First-principles data

## trigonal Se8 Sn3 Ti1 (space group P-3m1), -1% [1-100] uniaxial strain
PBE+D3(BJ) results
E_strain: 0.743 meV per atom
uniaxial stress (tension positive): -0.963 GPa

## Pb1 Sb2 Te4, two-dimensional crystal
DFT (PBE) results
E_vac − E_VBM: 5.15 eV

## hexagonal In1 P1 (space group P-6m2)
GFN1-xTB (tight binding) results
GH: 37.21 GPa
isotropic Young's modulus in the Voigt–Reuss–Hill (VRH) scheme: 97.85 GPa
relative energy vs. the wurtzite polymorph: 157.7 meV per atom
experiment: In1 P1 (F-43m): shear modulus = 34 GPa, Young's modulus = 89 GPa

## cubic ordered BaZr0.5Ti0.5O3 (space group Fm-3m)
DFT-LDA results
remark: doubtful: it includes the strain energy of another functional's geometry
formation energy from the elements: -3.56 eV atom⁻¹

## orthorhombic Cu1 Mg6 Sn1 (space group Amm2), +2% biaxial strain parallel to (001)
PBE+D3(BJ) results
density of electronic states g(E) within roughly 0.2 eV on either side of the Fermi level: 0.358 states/eV per atom

## monoclinic Hf1 Mg1 O8 Ta2 (space group P2)
DFT (PBE) results
volume per atom: 11.8 A^3/atom

## hexagonal perovskite RbNiCl3, -1% biaxial strain parallel to (0001)
DFT (PBEsol) results
cell parameter a: 6.807 Å
unit cell dimension c: 5.831 Å
density: 3.556 g/cm^3
mean nearest-neighbor separation: 2.572 Å
shortest Ni–neighbor distance in the first coordination shell: 2.364 Å
distance from Ni to its farthest first-shell neighbor: 2.364 Å
experiment: unstrained RbNiCl3 (P63/mmc): a = 6.955, c = 5.906 Å (diffraction)

## Ge4SeSTe2 (space group P2/m)
DFT (PBEsol) results
volume per atom: 22.9 A^3/atom